Task: estimate the DFT-PBE result for Hg substituting for Ti in a sheet of TiCl3 (1 in 8).
Answer: net spin magnetic moment per cell 6 Bohr magnetons and highest spin moment of any atom 0.744 Bohr magnetons

Q: What does rev-vdW-DF2 give for a (100) slab of monoclinic NbWSi4 (C2/m) (d_slab = 4.0 Å)?
A: The calculated bandgap is 0.00 eV.

Task: estimate the DFT (r2SCAN) result for a neutral Al vacancy (site 1 of 5) in CuAl7 (P2/m) (32-atom cell, Cu-rich) (remark: doubtful).
Answer: formation energy 0.72 eV

Task: estimate the GLLB-SC result for a sheet of δ-GaSe (P63mc) (1 layer).
Answer: hole effective mass m_h* harmonically averaged over directions 3.032 m0

Task: estimate the DFT-PBEsol result for tetragonal RbKTc2O8 (I-4).
Answer: volume 17.7 Å^3/atom

Task: estimate the DFT-PBEsol result for a (001) thin film of titanium disilicide (~7 Å thick, outermost Si replaced by Al).
Answer: electron work function 4.50 eV

Q: What does DFT-PBE give for CaWO4 (I41/a)?
A: The mean high-frequency relative permittivity is 3.758, the isotropically averaged refractive index n(λ → ∞) is 1.939 and the birefringence Δn (n_e − n_o) is 0.016.
Experimentally, CaWO4 (I41/a) has an electronic permittivity of 3.65 (scheelite, in the basal plane), a refractive index of 1.92 (tetragonal, anisotropic) and a size of the birefringence of 0.016 (scheelite, single crystal, at 589 nm).

Task: estimate the DFT-PBE result for a neutral O interstitial in L12 MnZn3 (Pm-3m) (32-atom cell, Mn-rich) (remark: not the ground state).
Answer: formation energy -1.22 eV

Q: What does hybrid DFT (HSE06) give for a sheet of Sn4Se3S5 (Cm) (2 layers)?
A: The calculated smallest direct gap is 1.724 eV.
In experiments on bulk SnS1.25Se0.75 (alloy, P-3m1), the optical gap is 1.71 eV (300 K, piezoreflectance).

Q: What does PBE+D3(BJ) give for a V_S^{×} center (next to 3 Nb) in hexagonal NbMoS4 (P-6m2) (simulation box of 24 atoms)?
A: The mean outward relaxation of the nearest neighbours around the defect is 0.122 Å and the maximum host-atom displacement Δr_max is 0.267 Å.

Q: What does DFT-PBEsol give for orthorhombic tantalum monocarbide (Amm2)?
A: The lattice parameter along the a axis is 2.862 Å, the lattice parameter b is 3.025 Å, the length of lattice vector c is 5.239 Å, the ρ_calc is 14.13 g/cm3, the average distance from each atom to its closest neighbor is 2.258 Å and the average distance between C and its 6 nearest neighbours is 2.258 Å.
Experiment gives TaC (Fm-3m) a density of 14.7 g/cm³ (ceramic, bulk density).

Q: What does DFT-PBEsol give for a Ga_Al center in tetragonal Ti2RuAl (P4/mmm) (25% Ga substitution)?
A: The mean distance between the dopant and its 14 nearest neighbours is 2.857 Å and the relative change in mean atomic volume is -0.276 %.

Task: estimate the DFT (r2SCAN) result for an Al_Cd center (site 2 of 4) in monoclinic Cd4SeTe3 (Pm) (1-in-16 replacement).
Answer: lattice parameter along the a axis 7.438 Å, lattice parameter b 4.574 Å, length of lattice vector c 7.887 Å, mean distance between the dopant and its 4 nearest neighbours 2.581 Å and relative change in mean atomic volume -0.142 %

Task: estimate the PBE0@PBE result for a (100) slab of orthorhombic Ga3Al2As5 (Imm2) (d_slab = 8.1 Å).
Answer: valence band maximum below the vacuum level 5.86 eV

Task: estimate the DFT (LDA) result for a neutral Zn vacancy in chalcopyrite ZnGeP2 (I-42d) (32-atom cell, from the pure elements).
Answer: formation energy 2.97 eV

Q: What does DFT-PBEsol give for Cl substituting for Te (site 2 of 2) in K9Te3H2F (P-3m1) (1 in 6)?
A: The net spin magnetic moment per cell is 1 Bohr magnetons and the highest spin moment of any atom is 0.021 Bohr magnetons.

Task: estimate the DFT-PBE result for a V_O^{×} center (next to 1 Ge and 2 Sn) in orthorhombic SnGeO4 (Pnc2) (24-atom cell, chemical potentials of the pure elements).
Answer: formation energy 3.52 eV

Task: estimate the DFT-PBE result for the (11-20) surface of CoNi2Si6 (P-3m1) (5.7 Å film).
Answer: surface energy per unit area 1.46 J/m²

Task: estimate the HSE03 result for a Pb_Si^{×} center (next to 3 Ge and 1 Pb) in trigonal SnPb2Si3Ge6 (P31m) (simulation box of 36 atoms) (remark: doubtful).
Answer: calculated E_LUMO − E_HOMO 0.143 eV

Q: What does DFT-PBE give for a (010) slab of monoclinic TaNbO5 (P21/m) (d_slab = 3.8 Å) (remark: doubtful: it includes the strain energy of another functional's geometry)?
A: The surface energy per unit area is 0.51 J/m².

Task: estimate the DFT (r2SCAN) result for a Ni_Ag center in cubic elemental silver (Fm-3m) (1-in-27 replacement) (remark: doubtful).
Answer: substitution energy E_sub 0.76 eV

Q: What does DFT-PBE give for a Hg_Ga center (site 1 of 2) in monoclinic In3Ga2AlN6 (Cm) (1-in-6 replacement) (remark: doubtful: it includes the strain energy of another functional's geometry)?
A: The substitution energy E_sub is 4.30 eV.

Task: estimate the PET-OMat-S (machine-learned potential) result for In3Al2As2Sb3 (Imm2).
Answer: E_f -0.17 eV/atom

Task: estimate the DFT (r2SCAN) result for orthorhombic CaPdAuSi2 (F222).
Answer: electronic DOS in a window of about ±0.4 eV centered on the Fermi energy 0.389 states/eV per atom

Task: estimate the DFT-PBE result for orthorhombic Ti2SiGe (Pmmm).
Answer: lattice parameter along the a axis 3.665 Å, lattice parameter b 3.790 Å and length of lattice vector c 4.447 Å

Task: estimate the PBEsol+D3 result for monoclinic BaSeS3 (P21/m).
Answer: electron band mass 0.40 m0

Q: What does DFT-PBEsol give for HfZrSi2O8 (I-4m2) (remark: doubtful: it includes the strain energy of another functional's geometry)?
A: The E_f is -3.27 eV/atom.

Task: estimate the DFT-PBEsol result for a Cu_i^{×} center in fcc copper (simulation box of 27 atoms).
Answer: electronic DOS in a window of about ±0.4 eV centered on the Fermi energy 0.303 states/eV per atom

Q: What does PET-OMat-S (machine-learned potential) give for a (010) slab of marcasite-type copper diselenide (d_slab = 15.3 Å)?
A: The surface energy per unit area is 0.13 J/m².

Task: estimate the DFT-PBEsol result for monoclinic GeHf2O6 (C2).
Answer: electron band mass 0.57 m0

Q: What does DFT-PBEsol give for monoclinic Ba2SiGeO6 (P21)?
A: The ΔH_mix relative to BaGeO3 (P212121) and BaSiO3 (P212121) is 3.951 meV/atom and the hole effective mass m_h* harmonically averaged over directions is 4.969 m0.

Q: What does DFT-PBEsol give for Bi substituting for Te (site 1 of 2) in Mg3STe2 (P3m1) (1 in 8) (remark: doubtful: the moment doesn't fit the electron count, so bands are partly filled on this k-mesh)?
A: The net spin magnetic moment per cell is 0.775 Bohr magnetons and the highest spin moment of any atom is 0.247 Bohr magnetons.